Q: What does RPBE give for Heusler LuNi2Sn (Fm-3m)?
A: The cell length a is 6.475 Å.
When it is measured, a = 6.345 Å (diffraction).

Task: estimate the PBE0-D3(BJ)//ωB97X-D3(BJ) result for gaseous AsCl2(NHMe) (name: dichloro(methylamino)arsine) (remark: not checked against measurements; the ion is at best metastable).
Answer: adiabatic IE 8.81 eV

Q: What does PBEsol on r2SCAN geometries give for an extra Al atom in densified amorphous SiO2 (charge +3, Fermi level at mid-gap, mean over cells' lowest sites) (remark: not checked against measurements; the glass is a bond-switching model)?
A: The insertion energy relative to bulk Al is 2.97 eV and the formation energy with μ_Al set to the energy of an isolated Al atom is -0.84 eV.

Q: What does PBEsol give for germanium (Ge) (Fd-3m, No. 227) (under uniaxial tension along [211], all other stress components relaxed)?
A: The true tensile stress at 15% strain is 12.4 GPa, the true tensile stress at 17.5% strain is 13.0 GPa, the true tensile stress at 20% strain is 13.2 GPa, the true tensile stress at 22.5% strain is 13.0 GPa and the true tensile stress at 25% strain is 12.7 GPa.

Q: What does HSE06 on r2SCAN+rVV10 geometries give for zinc blende AlN doped with 25% La on the cation sites (σ = 0, single SQS configuration, Al36La12N48) (remark: not checked against measurements)?
A: The ΔE vs. wurtzite (B4) is -113.7 meV per formula unit.

Q: What does r2SCAN give for Cl at the Ir(111)/α-Al2O3(0001) coincidence interface with Al-terminated α-Al2O3 (solute occupying the most compressed Ir site, one per 0.77 nm², surface cells matched 3:1, rotated by 30°, Al2O3 strained -1.1% and -1.1%) (remark: not checked against measurements; an idealized interface, with no sites tried inside the Al2O3; the cell's two interfaces act on each other across the thin layer)?
A: The energy of the segregated solute minus that of the solute on a substitutional site in bulk Ir is -0.63 eV.

Task: estimate the rev-vdW-DF2//r2SCAN+rVV10 result for the etch step *Cu + *F → CuF(g) (the Cu is an adatom, and takes F from the terrace) on Cu(111) with 1.1 F/nm² on the terrace (0.88 nm² slab cell) (remark: not checked against measurements).
Answer: reaction energy to the separated products 2.31 eV, reaction energy with the products still adsorbed -0.06 eV and desorption energy of the product molecule 2.37 eV

Task: estimate the rev-vdW-DF2 result for coherently strained Ti on Ir(110) (remark: the same calculation in r2SCAN+rVV10 missed its lab check on wetting).
Answer: energy cost per film atom of growing monolayer 1 from strain-free bulk metal (negative when wetting is favoured) -1.88 eV, energy cost per atom of growing monolayer 2 from strain-free bulk metal 0.29 eV, energy cost per atom of growing monolayer 3 from strain-free bulk metal -0.09 eV, excess surface energy of the monolayer-covered substrate over the bare substrate, bulk-metal reference -2.86 J/m^2, binding energy per atom of the first monolayer relative to free atoms (positive = bound) 7.27 eV and overlayer-to-subsurface energy difference per atom, E_sub − E_surf, for the first ML capped by one substrate layer -0.31 eV

Task: estimate the HSE06 on r2SCAN geometries result for an In atom (bonded to 6 O; 3.64 Å from the defect) at interstitial H (charge -1; as a hydroxyl; nearest metals Zn at 2.0 Å, In at 2.4 Å, In at 2.7 Å, In at 2.7 Å and In at 3.0 Å) in amorphous indium zinc oxide with an atomic In:Zn ratio of 1:1 (remark: such values missed their lab check, which had only other elements; a learned potential made the glass; metals trap two of the electrons, and in HSE06 such forms are almost never as stable as charge +1).
Answer: ¹¹⁵In quadrupole coupling C_Q (eQV_zz/h) -128 MHz

Task: estimate the r2SCAN+rVV10 result for one gold atom on an unsupported 1H-WSe2 monolayer with a pair of selenium vacancies stacked directly above one another in the two faces (at the relaxed adatom position) (remark: this method missed its lab check).
Answer: perpendicular distance from the mid-plane of the sheet 2.14 Å

Task: estimate the r2SCAN with HSE06 band edges result for Sr on Si's site in GeSi3 (P-4m2) (an ordered alloy, on the 2g site with 2 Si + 2 Ge neighbours at a mean 2.38 Å) (remark: a charge may not be stable; a further charge may be stable; this method missed its lab check).
Answer: lowest stable net charge -2 e

Task: estimate the r2SCAN+rVV10 result for monolayer ZrSe2 on a polar monolayer of α-In2Se3-type In2S3 (1×1 on 1×1 cells, the polar layer strained to fit, the polar layer's dipole towards ZrSe2, which lies on its fourfold side) (remark: not checked against measurements).
Answer: E_b 16.56 meV/Å², interlayer separation measured between the facing planes of atoms 3.050 Å and areal density of electrons transferred from the polar layer to ZrSe2 0.05 ×10¹² cm⁻²

Task: estimate the ωB97M-V//r2SCAN+rVV10 result for the reaction O-BCl2* + H2O → O-BCl(OH)* + HCl (co-reactant's ligand exchange; following O-H* + BCl3 → O-BCl2* + HCl; the grafted B is bonded to one O of the surface) on SiO2(101) surface (α-cristobalite) bearing 4.9 OH/nm² as single silanols (in-plane supercell area 1.63 nm²) (remark: r2SCAN+rVV10 missed its lab check on barriers).
Answer: activation barrier from the adsorbed state 0.57 eV, ΔE‡ measured from the infinitely separated reactants -0.34 eV, E_a,rev (from adsorbed products) 0.51 eV and overall energy barrier including desorption (largest rise from any state to a later one) 0.57 eV

Task: estimate the r2SCAN result for interstitial O in a heterostructure of monoclinic HfO2(001) between TaC(001) electrodes (at interface 2, 2.1 Å away from the last atomic plane of the electrode, 7.5×10¹³ cm⁻²) (remark: one site in one model).
Answer: Bader electron transfer from the defect to the electrode -0.70, minimum bond length at the O atom (O–Hf bond) 1.94 Å and Bader effective charge of the O atom (negative = electrons gained) -1.32 e

Q: What does RPBE on rescaled rev-vdW-DF2 geometries give for O diffusing outward at the Ta(110) surface (1.6 O/nm², subsurface (≤ 2.15 Å deep) → surface, most stable site of each)?
A: The overall activation barrier E_a (not ZPE-corrected) is 0.10 eV.

Q: What does rev-vdW-DF2 give for CH2 adsorbed on Si-terminated ZrSi2(021) (axes c < a < b)?
A: The shortest C-Si distance (adsorbate C, surface Si) is 1.83 Å, the shortest C-Zr distance (adsorbate C, surface Zr) is 2.36 Å and the C–H bond distance in the adsorbate is 1.10 Å.

Q: What does B2GP-PLYP-D3(BJ)//ωB97X-D3(BJ) give for gaseous Mo(iPrCp)⁻ (septet, anion of: (isopropylcyclopentadienyl)molybdenum)?
A: The electronic energy of the triplet relative to the septet is 0.38 eV and the electronic energy difference E(quintet) − E(septet) is 0.44 eV.

Task: estimate the PBEsol ΔSCF on r2SCAN+rVV10 geometries result for a surface Rh atom (bonded to 9 Rh, and to C of the adsorbate; 0.1 Å above the adsorbate-free surface's top heavy atom; one of 2 alike) beside intact adsorbed C2H2 on clean Rh(111) surface (adsorbate coverage of 1.01 per nm²).
Answer: Rh 3d5/2 binding energy (referenced to the Fermi level, calibrated to one measured line) 307.09 eV and ΔE_B(Rh 3d5/2) relative to the substrate line -0.13 eV

Task: estimate the r2SCAN+rVV10 result for an unsupported monoclinic θ-Al2O3(-201) film (C2/m, 6 cation layers) (indices in the a, b, c = 11.8, 2.9, 5.6 Å setting, adsorbate-free) (remark: not checked against measurements; the k-mesh can miss a band edge).
Answer: ionisation potential averaged over the two faces 7.94 eV, electron affinity E_vac − E_C (avg. of both sides) 2.85 eV and calculated band gap E_g (counting any surface states) 5.1 eV

Task: estimate the ωB97M-V//PBE0-D3(BJ) result for the gas-phase reaction GaMe2(OPh) → GaMe2 + OPh (remark: not checked against measurements).
Answer: bond dissociation energy at 298 K (as an enthalpy) 339.2 kJ/mol, free energy change ΔG for the reaction at 298 K, 1 bar 288 kJ/mol, free energy change ΔG for the reaction at 500 K, 1 bar 251 kJ/mol and free energy change ΔG for the reaction at 700 K, 1 bar 213 kJ/mol

Q: What does PBE0-D3(BJ)/SMD//B3LYP-D4 give for the solution-phase reaction HCl + Si2H6 → SiH3Cl + SiH4 (solvent: water) (1 mol dm⁻³ in pure water, undissociated forms, no explicit solvent) (remark: checked against only a few measurements)?
A: The Gibbs free energy of reaction at 25 °C is -73.9 kJ/mol.

Task: estimate the HSE06-D3(BJ)//r2SCAN+rVV10 result for the reaction O-H* + Ru(EtCp)2 → O-Ru(EtCp)* + EtCpH (Ru(EtCp)2 = bis(ethylcyclopentadienyl)ruthenium) at a full inhibitor layer of butanethiol (bound by BuSH + OH* → C4H9S* + H2O; 3.3 per nm²) on non-crystalline HfO2 with 6.7 surface OH groups per square nanometer (in-plane cell area 1.19 nm²) (remark: not checked against measurements; one patch of a glass that a learned potential made).
Answer: ΔE_r for forming the adsorbed products from the non-interacting reactants 0.64 eV

Q: What does r2SCAN+rVV10 give for a free-standing (110) film of 8 cation layers cut from polar orthorhombic (Pca21) ZrO2 (polar axis c, with 2 H2O taken up on each face per 37 Å² cell) (remark: not checked against measurements)?
A: The formation energy relative to monoclinic P21/c bulk and gas-phase H2O at 0 K is 92.1 meV per cation and the energy of the parent bulk crystal relative to the bulk monoclinic (P21/c) phase is 34.8 meV per cation.

Q: What does r2SCAN+rVV10 give for NH3 adsorbed on a full inhibitor layer of butanethiol (bound by BuSH → C4H9S* + ½ H2; 5.7 per nm²) on clean Ru(0001) surface (in-plane cell area 1.57 nm²) (remark: includes a rearrangement of the surface)?
A: The closest approach of the molecule's N to any surface Ru atom is 2.17 Å, the closest approach of the molecule's H to any surface S atom is 2.70 Å and the total Bader charge of the adsorbed molecule is 0.11 e.